Simulation summary

| formula | space group | system | method | remark | result | measured |
|---|---|---|---|---|---|---|
| C18H12CuS12 | P-1 | under biaxial strain of -0.75% in the (010) plane | r2SCAN+rVV10 | - | average volume per atom 12 Å³ per atom | unstrained C18H12CuS12 (P-1): volume = 12.90 Å³/atom (293 K, diffraction) |
| C3H6N10O3 | P1 | at 6 GPa | PBEsol+D3(BJ) | doubtful | electron effective mass m* 4.65 mₑ | - |
| Rb2GeSb2 | Ibam | - | r²SCAN | - | calculated minimum direct energy gap 0.721 eV | - |
| La3AgO6 | P2/m | - | r²SCAN | - | average volume per atom 15 Å³ per atom | - |